DFT results

compound; symmetry; functional; result; measured
Sr2AcSbO6; P2_1/c, no. 14; HSE06; "calculated smallest valence-to-conduction band separation at the same k-point 5.43 eV; calculated SOC-corrected band gap 4.90 eV; calculated minimum vertical band gap in the presence of SOC 5.43 eV"; -
AlSnTaO6; P-31c, no. 163; HSE06; "calculated smallest valence-to-conduction band separation at the same k-point 4.68 eV; calculated SOC-corrected band gap 4.37 eV; calculated minimum vertical band gap in the presence of SOC 4.68 eV"; -
Bi4GeSe7; P-3m1; GW (G0W0 from r2SCAN); "calculated smallest valence-to-conduction band separation at the same k-point 0.89 eV; quasi-particle pole strength at the valence band top 0.76; CBM quasiparticle weight Z 0.78; calculated SOC-corrected band gap 0.33 eV; calculated minimum vertical band gap in the presence of SOC 0.33 eV"; -
LiMn(AsO4)(CO3); P2_1, no. 4; HSE06; calculated smallest valence-to-conduction band separation at the same k-point 3.35 eV; -
KAcTe2; R-3m; HSE06; "calculated smallest valence-to-conduction band separation at the same k-point 2.97 eV; calculated SOC-corrected band gap 2.20 eV; calculated minimum vertical band gap in the presence of SOC 2.67 eV"; -
alpha-AgF2; Pbca; GW (G0W0 from r2SCAN); "calculated smallest valence-to-conduction band separation at the same k-point 1.95 eV; quasi-particle pole strength at the valence band top 0.63; CBM quasiparticle weight Z 0.61"; band gap = 2.2 eV (alpha-AgF2, ceramic, spectroscopic ellipsometry)
Li2Mn2OF6; P-1, no. 2; HSE06; calculated smallest valence-to-conduction band separation at the same k-point 3.57 eV; -
NaH4F5; I4_1/a, no. 88; HSE06; "calculated smallest valence-to-conduction band separation at the same k-point 9.90 eV; calculated SOC-corrected band gap 9.90 eV"; -